First-principles data

Q: What does SevenNet-0 (machine-learned potential) give for Ag2CaSiO4 in No. 121 (remark: without LO-TO splitting)?
A: The top optical phonon is 808 cm-1.

Task: estimate the DFT-PBE result for Si3As4 in No. 220 (remark: without LO-TO splitting).
Answer: top optical phonon 379 cm-1

Task: estimate the DFT-PBEsol result for alpha-Zr in No. 194 (remark: without LO-TO splitting).
Answer: top optical phonon 164 cm-1

Q: What does DFT-PBEsol give for LiRh2As in No. 225 (at 6 GPa) (remark: without LO-TO splitting)?
A: The top optical phonon is 460 cm-1.

Q: What does PET-OMAD-S (machine-learned potential) give for a free-standing 2D crystal of GeSnS4 (remark: without LO-TO splitting)?
A: The top optical phonon is 379 cm-1.

Task: estimate the PET-OMat-S (machine-learned potential) result for GaSb (remark: without LO-TO splitting).
Answer: top optical phonon 212 cm-1
As measured, it has a highest zone-centre phonon of 226 cm⁻¹ (by Raman scattering, on a bulk sample).

Task: estimate the EAM (force field) result for TiWAl2 in No. 139 (remark: without LO-TO splitting).
Answer: top optical phonon 282 cm-1

Q: What does DFT-PBEsol give for α-CuAlCl4 (+4.5% shear strain between [001] and [110]) (remark: without LO-TO splitting)?
A: The top optical phonon is 500 cm-1.

Task: estimate the PET-OMAD-S (machine-learned potential) result for AuSbS2 in No. 166 (remark: without LO-TO splitting).
Answer: top optical phonon 254 cm-1

Q: What does DFT-r2SCAN give for TiN in No. 194 (remark: without LO-TO splitting)?
A: The top optical phonon is 699 cm-1.

Task: estimate the PET-OMat-S (machine-learned potential) result for Al2S3 in No. 9 (on the lattice of Ga2S3) (remark: without LO-TO splitting).
Answer: top optical phonon 489 cm-1

Q: What does DFT-PBEsol give for 2H-SiC in P63mc (-0.75% biaxial strain in the (10-10) plane) (remark: without LO-TO splitting)?
A: The top optical phonon is 841 cm-1.
As measured, unstrained SiC (3-layer polytype, F-43m) has a highest zone-centre phonon of 795 cm⁻¹ (Raman).

Q: What does PET-MAD-S 1.6 (machine-learned potential) give for WMoP3As in Cm (remark: without LO-TO splitting)?
A: The top optical phonon is 452 cm-1.

Q: What does PBE+D3(BJ) give for 2H-WSe2 (-0.5% biaxial strain in the (0001) plane) (remark: without LO-TO splitting)?
A: The top optical phonon is 307 cm-1.
Experimentally, unstrained WSe2 (P63/mmc) has a highest zone-centre phonon of 310 cm⁻¹ (resonant Raman scattering).

Task: estimate the DFT-PBEsol result for LaLuCO in No. 160 (+3% uniaxial strain along [0001], other dimensions held) (remark: without LO-TO splitting).
Answer: top optical phonon 537 cm-1

Q: What does rVV10 give for OsIrS4 in No. 10 (remark: without LO-TO splitting)?
A: The top optical phonon is 336 cm-1.

Task: estimate the PET-OMAD-S+D3(BJ) (machine-learned potential) result for Cu2Al2S3Se in No. 5 (remark: without LO-TO splitting).
Answer: top optical phonon 447 cm-1

Task: estimate the DFT-PBE result for K2PdC2 in P-3m1 (+2.4% uniaxial strain along [0001]) (remark: without LO-TO splitting).
Answer: top optical phonon 1786 cm-1
Experimentally, unstrained K2PdC2 (P-3m1) has a highest zone-centre phonon of 1850 cm⁻¹ (powder, Raman).

Q: What does DFT-PBEsol give for B1 TiC (at 8 GPa) (remark: without LO-TO splitting)?
A: The top optical phonon is 568 cm-1.

Task: estimate the MACE-MPA-0 (machine-learned potential) result for ZnVO3 in No. 63 (remark: without LO-TO splitting).
Answer: top optical phonon 900 cm-1

Q: What does GFN1-xTB (tight binding) give for hcp Cu in P63/mmc (remark: without LO-TO splitting)?
A: The top optical phonon is 145 cm-1.

Q: What does DFT-r2SCAN give for tetragonal SiS2 in I-42d (remark: without LO-TO splitting)?
A: The top optical phonon is 546 cm-1.
In the lab, SiS2 (bulk chain structure of edge-sharing tetrahedra, Ibam) shows a highest zone-centre phonon of 630 cm⁻¹ (Raman).

Q: What does DFT-PBE give for NaCuBr2 in P4/mmm (remark: without LO-TO splitting)?
A: The top optical phonon is 202 cm-1.

Q: What does DFT-PBEsol give for InAlO3 in No. 160 (remark: without LO-TO splitting)?
A: The top optical phonon is 648 cm-1.